Relaxed structures from a DFT study of interstitial O in Sb2S3 (Pnma)

They can include metastable forms and reference structures, such as a clean host or a free molecule. Learned potentials proposed many of the starting structures, and made any amorphous part.

A periodic cell (OS36Sb24), relaxed in DD-RSH-CAM with forces of up to 0.37 eV/Å left:
61
Lattice="0 0 -11.2231 0 -11.4668 0 -11.522 0 0" pbc="T T T"
Sb -7.473 -10.45 -11.214
Sb -3.731 -10.24 -11.141
Sb -1.806 -6.877 -10.484
Sb -9.518 -6.959 -10.414
Sb -5.634 -6.895 -10.398
S -9.66 -1.475 -10.113
S -5.795 -1.46 -10.129
S -1.95 -1.438 -10.14
S -9.571 -9.156 -9.373
S -5.68 -9.134 -9.421
S -1.829 -9.104 -9.445
Sb -7.723 -2.523 -8.855
Sb -3.865 -2.508 -8.861
Sb -0.044 -2.526 -8.861
S -11.449 -6.228 -8.716
S -7.613 -6.247 -8.693
S -3.817 -6.234 -8.724
S -7.716 -0.536 -7.338
S -3.872 -0.527 -7.343
S -0.041 -0.541 -7.334
Sb -11.461 -8.234 -7.214
Sb -7.624 -8.238 -7.204
Sb -3.804 -8.214 -7.143
S -9.626 -3.412 -6.585
S -5.776 -3.416 -6.588
S -1.951 -3.42 -6.573
S -9.537 -7.178 -5.928
S -5.708 -7.168 -5.888
S -1.888 -7.126 -5.925
Sb -9.653 -1.174 -5.591
Sb -5.805 -1.174 -5.609
Sb -1.96 -1.168 -5.598
Sb -0.04 -4.534 -4.855
Sb -7.717 -4.534 -4.833
Sb -3.874 -4.53 -4.839
S -0.067 -9.958 -4.565
S -7.662 -10.008 -4.466
S -3.845 -10.002 -4.503
S -7.711 -2.283 -3.87
S -3.873 -2.283 -3.857
S -0.031 -2.284 -3.88
Sb -9.599 -8.851 -3.34
Sb -1.936 -8.882 -3.318
Sb -5.768 -8.927 -3.207
S -9.62 -5.154 -3.109
S -5.785 -5.166 -3.103
S -1.932 -5.166 -3.11
S -9.947 -11.046 -2.098
S -5.582 -10.931 -1.668
S -1.884 -10.863 -1.712
Sb -5.768 -3.19 -1.568
Sb -1.921 -3.199 -1.565
O -8.543 -11.44 -1.473
Sb -9.597 -3.187 -1.544
S -7.766 -8.253 -1.049
S -11.481 -7.988 -0.957
S -3.776 -7.998 -0.917
S -7.683 -4.268 -0.308
S -3.84 -4.273 -0.317
S -0.002 -4.285 -0.314
Sb -0.001 -10.251 -0.01

A periodic cell (OS36Sb24, charge -1, net moment 1 μB), relaxed in DD-RSH-CAM:
61
Lattice="0 0 -11.2231 0 -11.4668 0 -11.522 0 0" pbc="T T T"
Sb -7.713 -10.416 -11.217
Sb -3.83 -10.194 -11.079
Sb -0.058 -10.188 -11.076
Sb -9.583 -6.99 -10.459
Sb -5.801 -6.991 -10.467
S -9.529 -1.418 -10.284
S -5.789 -1.428 -10.276
Sb -1.923 -6.508 -10.131
S -1.944 -1.481 -10.135
O -1.918 -4.349 -9.546
S -9.628 -9.189 -9.403
S -5.756 -9.183 -9.402
S -1.936 -9.062 -9.417
Sb -3.603 -3.184 -9.41
Sb -0.258 -3.164 -9.41
Sb -7.67 -2.56 -9.218
S -7.688 -6.286 -8.692
S -11.449 -6.289 -8.584
S -3.927 -6.284 -8.59
S -7.66 -0.571 -7.439
S -11.494 -0.538 -7.397
S -3.812 -0.533 -7.395
Sb -11.517 -8.337 -7.061
Sb -3.821 -8.329 -7.069
Sb -7.666 -8.24 -7.116
S -1.894 -3.439 -6.566
S -9.59 -3.446 -6.533
S -5.72 -3.445 -6.535
S -9.599 -7.182 -5.875
S -5.739 -7.18 -5.872
S -1.906 -7.194 -5.869
Sb -1.871 -1.122 -5.878
Sb -9.594 -1.125 -5.8
Sb -5.703 -1.123 -5.808
Sb -11.447 -4.499 -4.894
Sb -7.66 -4.495 -4.852
Sb -3.863 -4.502 -4.888
S -7.726 -10.013 -4.506
S -3.87 -9.971 -4.448
S -0.044 -9.974 -4.449
S -7.67 -2.267 -3.832
S -3.791 -2.29 -3.796
S -0.034 -2.272 -3.815
Sb -5.806 -8.952 -3.177
Sb -9.628 -8.943 -3.187
Sb -1.96 -8.919 -3.134
S -1.899 -5.171 -3.116
S -9.581 -5.128 -3.099
S -5.747 -5.135 -3.098
Sb -1.917 -3.053 -1.944
S -9.621 -10.932 -1.683
S -5.786 -10.945 -1.683
S -1.937 -10.907 -1.653
Sb -9.514 -3.072 -1.658
Sb -5.835 -3.081 -1.664
S -11.483 -8.03 -0.959
S -3.914 -8.038 -0.975
S -7.694 -8.067 -0.904
S -11.419 -4.26 -0.463
S -3.918 -4.265 -0.472
S -7.669 -4.257 -0.366

A periodic cell (OS36Sb24, charge -2), relaxed in DD-RSH-CAM:
61
Lattice="0 0 -11.2231 0 -11.4668 0 -11.522 0 0" pbc="T T T"
Sb -3.808 -10.18 -11.072
Sb -0.049 -10.177 -11.071
Sb -9.578 -6.98 -10.47
Sb -5.796 -6.982 -10.475
S -9.55 -1.414 -10.303
S -5.825 -1.427 -10.299
S -1.952 -1.467 -10.164
Sb -1.921 -6.42 -10.119
O -1.922 -4.317 -9.506
S -9.628 -9.182 -9.416
S -5.744 -9.18 -9.413
S -1.927 -9.046 -9.43
Sb -3.623 -3.136 -9.409
Sb -0.25 -3.11 -9.4
Sb -7.69 -2.537 -9.224
S -7.681 -6.301 -8.699
S -11.438 -6.277 -8.577
S -3.929 -6.274 -8.58
S -7.679 -0.577 -7.434
S -11.509 -0.544 -7.404
S -3.844 -0.54 -7.4
Sb -11.511 -8.344 -7.08
Sb -7.659 -8.261 -7.12
Sb -3.812 -8.339 -7.09
S -9.6 -3.456 -6.514
S -5.731 -3.456 -6.525
S -1.901 -3.395 -6.526
S -9.584 -7.189 -5.896
S -5.736 -7.191 -5.891
S -1.898 -7.205 -5.885
Sb -9.652 -1.116 -5.809
Sb -5.711 -1.118 -5.809
Sb -1.922 -1.045 -5.836
Sb -11.46 -4.5 -4.898
Sb -3.849 -4.499 -4.902
Sb -7.653 -4.521 -4.836
S -7.713 -10.004 -4.512
S -3.866 -9.964 -4.453
S -0.025 -9.961 -4.453
S -7.669 -2.326 -3.793
S -3.806 -2.321 -3.772
S -0.01 -2.323 -3.766
Sb -9.616 -8.928 -3.194
Sb -5.8 -8.939 -3.186
Sb -1.952 -8.915 -3.134
S -9.588 -5.177 -3.095
S -5.736 -5.179 -3.1
S -1.907 -5.203 -3.109
Sb -1.906 -3.087 -1.938
S -9.609 -10.923 -1.695
S -5.781 -10.937 -1.694
S -1.93 -10.901 -1.661
Sb -9.499 -3.106 -1.685
Sb -5.829 -3.11 -1.681
S -11.477 -8.026 -0.968
S -3.9 -8.032 -0.981
S -7.685 -8.066 -0.898
S -11.428 -4.265 -0.438
S -7.663 -4.291 -0.364
S -3.91 -4.286 -0.44
Sb -7.697 -10.436 -0.008
